Computed values

Calculations on tetragonal ScNaF$_{4}$ in P4/mmm, tetragonal with SevenNet-0 (machine-learned potential) yield a mean atomic volume of 12.0 A^3/atom. As measured, ScNaF4 (P31) has a volume of 12.50 Å³/atom (293 K, diffraction).